Computed values

AM05 run on AlPb2TaO6 (space group Pmm2), F_O defect (site 4 of 5), dopant: F, 16.7% finished: computed widest gap in the density of states around EF = 1.638 eV, computed HOMO-LUMO gap = 0.000 eV
PBEsol run on Mn2FeCo (space group Immm), (010) slab, film 3.9 angstroms in thickness (remark: doubtful) finished: WF = 4.82 eV
vdW-DF2 run on InGaAlN3 (space group P3m1), (11-20) slab, film 8.1 angstroms in thickness (remark: doubtful: it includes the strain energy of another functional's geometry) finished: surface energy = 1.45 J/m^2
HSE06 run on BiSbTe3 (space group P2/m), two-dimensional (2D) nanosheet, 1 ML finished: computed energy gap = 1.17 eV
PBEsol run on Ge2Hf3SiN8 (space group Pm) (remark: doubtful: the cell and its end members may not have kept one structure) finished: formation energy referenced to the P21/m phases of GeSi2N4 and GeHf2N4 = 80.5 meV per atom
PBE run on GaAl6As7 (space group Cm), neutral Va_As defect (site 3 of 7), 42-atom supercell (remark: doubtful) finished: computed widest gap in the density of states around EF = 0.432 eV
r2SCAN run on marcasite-type ruthenium diarsenide (space group Pnnm), (010) slab, film 15.4 angstroms in thickness finished: ionization potential (IP) = 5.19 eV
PET-OMAD-S+D3(BJ) (machine-learned potential) run on YLuCl6 (space group C2) finished: B0 = 12 GPa
PBE run on InAlO3 (space group R3c), (11-20) slab, film 5.2 angstroms in thickness finished: surface energy = 1.09 J/m^2
PBE run on LaYO3 (space group P3m1) finished: computed energy gap = 4.08 eV
r2SCAN run on SiSSe, sheet (remark: doubtful) finished: ionization potential (IP) = 6.31 eV
PET-OMAD-S (machine-learned potential) run on CaAl2Si2 (space group P-3m1), (11-20) slab, film 8.3 angstroms in thickness finished: surface energy = 1.02 J/m^2
PBEsol run on TaNO (space group C2/m) finished: shortest interatomic distance = 1.912 Å
PBEsol run on magnesium metasilicate (MgSiO3) (space group C2/m), (100) slab, film 20.7 angstroms in thickness finished: electron affinity χ = 3.27 eV
LDA (VWN) run on fcc palladium, (110) slab, film 6.9 angstroms in thickness (remark: doubtful: it includes the strain energy of another functional's geometry) finished: surface energy = 2.21 J/m^2; vs lab value: Pd (fcc, Fm-3m): mean surface energy 2.1 J/m²
PBE run on indium (In) (space group Fm-3m), (001) slab, film 16.8 angstroms in thickness (remark: doubtful) finished: DOS near EF (about ±0.2 eV) = 0.557 states/eV per atom
PBE run on Ta3NbV2N6 (space group P3) finished: DOS near EF (about ±0.4 eV) = 0.205 states/eV per atom, formation energy referenced to the P-6 phases of TaVN2 and TaNbN2 = 14.15 meV per atom
PBE+D3(BJ) run on TaMoSe3Te (space group P3m1), V substituting for Ta, 1 in 4 finished: spin polarization near EF = -7.85 %, net μ_spin per cell = 2.017 Bohr magnetons, max. atomic spin moment ms = 1.180 Bohr magnetons
PBE+D3(BJ) run on K2SeBr3Cl3 (space group R-3m) (remark: doubtful) finished: CBM effective mass = 0.43 m_0
PBE run on scheelite-type calcium molybdate (space group I41/a), (001) slab, film 8.5 angstroms in thickness finished: computed energy gap = 3.26 eV; vs lab value: bulk CaMoO4 (I41/a): band gap 3.87 eV (powder, optical band gap)
PBE run on thallium tetrafluoroaluminate (TlAlF4) (space group P4/mmm), O_F defect (1-fold site), dopant: O, 3.12% finished: computed widest gap in the density of states around EF = 3.439 eV, computed HOMO-LUMO gap = 0.000 eV
PBE run on In4Sb3As (space group P-43m) finished: B0 = 39 GPa
PET-MAD-S 1.6 (machine-learned potential) run on Y2ScInN4 (space group R3m) (remark: without LO-TO splitting) finished: top zone-centre optical mode = 613 cm-1
PBE run on SrCaBr4 (space group R-3m), neutral Va_Ca defect, 24-atom supercell finished: average outward displacement of the defect's nearest neighbors = 0.135 Å, maximum change in position of a host atom = 0.147 Å
r2SCAN run on BiInAsSb (space group R3m), (11-20) slab, film 4.1 angstroms in thickness finished: ionization potential (IP) = 4.39 eV
LDA run on GeSiP2 (space group Cm), two-dimensional (2D) nanosheet, 1 ML finished: computed smallest valence-to-conduction band gap at the same k-point = 1.694 eV
PBEsol run on tetragonal rutile stannic oxide, (001) slab, film 8.0 angstroms in thickness finished: ionization potential (IP) = 6.47 eV; vs lab value: SnO2 (P42/mnm): ionisation energy 8.6 eV
PBE run on BaAl4, (100) film, about 9 Å thick finished: a = 4.580 Å, unit-cell parameter b = 11.33 Å, average nearest-neighbor distance ⟨dNN⟩ = 2.862 Å, separation of the outermost nuclei along the surface normal = 7.107 Å
PBE+D4 run on zinc-blende indium(III) phosphide (space group F-43m) finished: B0 = 66 GPa; vs lab value: bulk modulus 72.7 GPa
PET-OMat-S (machine-learned potential) run on lautite (CuAsS), (001) slab, film 5.4 angstroms in thickness finished: surface energy = 0.86 J/m^2
r2SCAN run on Ga7PAs4Sb2 (space group Cm), neutral Sb-on-As antisite (site 2 of 4), 42-atom cell, from the pure elements finished: energy of formation = 0.53 eV
HSE06 run on silicon disulfide (SiS2), (110) surface slab, around 14 Å in thickness finished: electron affinity χ = 3.98 eV